Q: What does r²SCAN give for triclinic CoFe₁₀Ni (space group P1̄)?
A: The cell volume per atom is 11.6 Å^3/atom.

As measured, ZnO (P63mc) has a volume of 11.80 Å³/atom (diffraction).
Task: estimate the rigid-ion Morse (force field) result for B1 zinc oxide.
Answer: cell volume per atom 9.1 Å^3/atom

Task: estimate the HSE06 result for monoclinic Ca₄O₅S₃Sn₂ (space group Pm) (-0.5% (001) biaxial strain).
Answer: cell volume per atom 17.3 Å^3/atom

In the lab, CsCdCl3 (Pm-3m) shows a volume of 28.12 Å³/atom (diffraction).
Task: estimate the r²SCAN result for cubic CsCdCl3 (space group Pm-3m).
Answer: cell volume per atom 29.1 Å^3/atom

Q: What does vdW-DF give for rhombohedral BrH₄K₅ (space group R3̄m)?
A: The cell volume per atom is 27.0 Å^3/atom.

Q: What does PET-OMat-S (machine-learned potential) give for monoclinic Cr₄Mo₃ (space group C2/m) (+1.5% (001) biaxial strain)?
A: The cell volume per atom is 13.7 Å^3/atom.

In experiments on unstrained C4H5BrClN3 (P-1), the volume is 11.97 Å³/atom (158 K, diffraction).
Task: estimate the HSE06+D3 result for triclinic C₄H₅BrClN₃ (space group P1̄) (+1.5% (001) biaxial strain).
Answer: cell volume per atom 12.4 Å^3/atom

In experiments on unstrained CuFSeSr (P4/nmm), the volume is 18.25 Å³/atom (diffraction).
Q: What does r²SCAN give for tetragonal CuFSeSr (space group P4/nmm) (+0.75% (001) biaxial strain)?
A: The cell volume per atom is 18.3 Å^3/atom.

Task: estimate the PET-OMAD-S (machine-learned potential) result for AuSn4InSb4 (space group P2) (at 1.5 GPa).
Answer: cell volume per atom 25.8 Å^3/atom

Q: What does HSE06 give for tetragonal CrNi₉Ru₂ (space group P4/mmm)?
A: The cell volume per atom is 11.9 Å^3/atom.

Q: What does CHGNet 0.3.0 (machine-learned potential) give for tetragonal Al₃Co₃Ni₂Ti₂ (space group P4mm) (+3% [100] uniaxial strain)?
A: The cell volume per atom is 12.4 Å^3/atom.

Task: estimate the r²SCAN result for orthorhombic IrTi₇ (space group Fmmm).
Answer: cell volume per atom 16.5 Å^3/atom

Q: What does PET-OMAD-S (machine-learned potential) give for SrCaCu2As2 (space group P-3m1) (+0.75% uniaxial strain along [0001])?
A: The cell volume per atom is 20.6 Å^3/atom.

Q: What does r²SCAN give for In6PAs5 (space group C222)?
A: The cell volume per atom is 28.0 Å^3/atom.

As measured, unstrained LaVO4 (P21/c) has a volume of 13.90 Å³/atom (293 K, diffraction).
Q: What does r²SCAN give for tetragonal lanthanum vanadate (space group I4₁/amd) (+0.75% (001) biaxial strain)?
A: The cell volume per atom is 15.4 Å^3/atom.

Q: What does PET-OMAD-S (machine-learned potential) give for monoclinic CGe₆Pb₅ (space group Pm) (remark: doubtful: it relaxed to a cell whose proportions differ from the given one's by over 8%)?
A: The cell volume per atom is 24.7 Å^3/atom.